First-principles data

| compound | symmetry | case | functional | remark | result | expt. |
|---|---|---|---|---|---|---|
| CdZn3Se3Te | Cm | +3% uniaxial strain along [001], other dimensions held | MACE-MPA-0 (machine-learned potential) | without LO-TO splitting | top zone-centre optical mode 177 1/cm | - |
| tetragonal Ga2AlBN4 | P-42m | - | PET-OMat-S (machine-learned potential) | - | atomic volume 10 Å^3/atom | - |
| PdAu | P-3m1 | - | r2SCAN | - | average DOS within approximately ±0.2 eV of the Fermi level 0.963 states/eV per atom; Fermi-surface average of v_F 3.658 10⁵ m/s; Drude ħω_p (rms average over x, y and z) 5.653 eV; free-carrier plasma energy in the ab plane 5.790 eV; ω_p ∥ c 5.369 eV; (ρλ)_avg over directions 9.206 10⁻¹⁶ Ω m² | - |
| monoclinic Sn4AsI2Br3 | C2/m | - | GW (G₀W₀@HSE06) | - | computed VBM–CBM gap 1.0 eV | - |
| hexagonal NiWP2 | P6_3/mmc | - | SOGGA | - | formation enthalpy -0.6 eV/atom | - |
| orthorhombic TlCl (thallium(I) chloride) | Cmcm | - | r2SCAN+rVV10 | - | formation enthalpy -1.2 eV/atom | TlCl (Pm-3m): formation enthalpy = -204.1 kJ/mol (298 K) |
| Cs2AgRhCl6 | P-3m1 | - | vdW-DF3-opt2 | - | orientationally averaged effective hole mass (harmonic average) 2.763 m₀; Voigt–Reuss–Hill shear modulus 6.09 GPa; E_VRH 16.09 GPa; elastic stiffness coefficient c11 35.26 GPa; elastic stiffness coefficient c12 11.18 GPa | - |
| orthorhombic NbVMo4 | Cmmm | - | SevenNet-l3i5 (machine-learned potential) | - | formation enthalpy -0.1 eV/atom | - |
| rhombohedral ordered Zr0.25Ti0.75S2 | R-3m | at 1.5 GPa | HISS | - | computed VBM–CBM gap 0.7 eV | - |
| monoclinic ordered Hg0.75Zn0.25Te | Pm | -2.4% uniaxial strain along [100] | r2SCAN | doubtful: the gap is so narrow that the bands may be crossed or inverted | computed VBM–CBM gap 0.1 eV | - |
| Cd5ZnS4Te2 | P3m1 | - | LDA | doubtful: it includes the strain energy of another functional's geometry | formation enthalpy -0.5 eV/atom | - |
| hexagonal ordered Sc2In0.5Al0.5 | P-6m2 | - | HSE12 | without LO-TO splitting | top zone-centre optical mode 284 1/cm | - |
| monoclinic WAs2 (tungsten diarsenide) | C2/m | +3% uniaxial strain along [010] | WC | - | computed VBM–CBM gap 0.0 eV | - |
| tetragonal ZnGa2SiAs4 | I-42m | +1% biaxial strain in the (100) plane | HSE06 | - | computed VBM–CBM gap 1.5 eV | - |
| ScAlSi | I4/mmm | - | PET-OMat-S (machine-learned potential) | - | formation enthalpy -0.6 eV/atom | - |
| hexagonal Zr4B2SnGe | P-6m2 | - | SCAN | - | average DOS within approximately ±0.2 eV of the Fermi level 0.287 states/eV per atom | - |
| CaCrF6 | R-3 | - | HSE06 | - | formation enthalpy -3.2 eV/atom | - |
| double perovskite Ba2InSbO6 | - | - | SevenNet-0 (machine-learned potential) | - | lowest zone-center optical phonon frequency (negative if imaginary) 21.29 1/cm | - |
| rhombohedral BaPdGe2 | R-3m | - | MGGAC | - | computed VBM–CBM gap 0.0 eV | - |
| orthorhombic In3GaAs3Sb | Pmm2 | - | optB88-vdW | doubtful: it includes the strain energy of another functional's geometry | formation enthalpy -0.2 eV/atom | - |
| monoclinic MgAg2SiSe2S2 | Pc | - | PBEsol | - | electron band mass 0.17 m₀ | - |
| wolframite-type scandium niobate | P2/c | - | r2SCAN-L | - | computed VBM–CBM gap 3.6 eV | band gap = 4.8 eV (monoclinic wolframite-type, powder, UV-vis diffuse reflectance) |
| 4H-Ag | P63/mmc | +2% biaxial strain in the (0001) plane, other dimensions held | LDA | - | average DOS within approximately ±0.2 eV of the Fermi level 0.273 states/eV per atom; Fermi-surface average of v_F 13.50 10⁵ m/s; mean in-plane stress (negative in compression) 5.386 GPa | - |
| rhombohedral ordered PbSe0.8Te0.2 | R-3m | -1% biaxial strain in the (0001) plane | PBEsol | - | lowest zone-center optical phonon frequency (negative if imaginary) 33.05 1/cm | - |
| tetragonal AgAlSiS4 | I-4 | +0.5% biaxial strain in the (001) plane | PBEsol | - | static k value 8 | - |
| 3R-TaS2 | R3m | -2% uniaxial strain along [0001] | HSE06+D3(BJ) | - | average DOS within approximately ±0.2 eV of the Fermi level 0.584 states/eV per atom; Fermi-surface average of v_F 3.518 10⁵ m/s; energy relative to the unstrained structure 2.064 meV/atom; applied uniaxial stress (σ > 0 for tension) -1.852 GPa | - |
| Pb6ZnS2Se5 | R3m | - | r2SCAN+SOC | - | computed VBM–CBM gap 0.7 eV | - |
| half-Heusler TiPtGe | F-43m | +3% biaxial strain in the (110) plane | HSE06 | - | computed minimum direct band gap 2.240 eV | - |
| TiAl3-type Pd3In | - | at 5 GPa | SCAN | - | average DOS within approximately ±0.2 eV of the Fermi level 0.374 states/eV per atom; Fermi-surface average of v_F 6.982 10⁵ m/s | - |
| cubic LiYPtSn | F-43m | - | PET-OMAD-S (machine-learned potential) | - | longitudinal sound velocity v_l (polycrystalline) 4.137 km s⁻¹; isotropic aggregate V_S 2.213 km s⁻¹; θ_D from elastic constants 278.4 K | - |
| BC8 silicon | - | at 4.5 GPa | PET-MAD-S 1.6 (machine-learned potential) | - | atomic volume 18 Å^3/atom | Si (Ia-3) at ambient pressure: volume = 18.26 Å³/atom (diffraction) |
| cubic Cs3OI | Pm-3m | - | r2SCAN | - | computed minimum direct band gap 0.806 eV | - |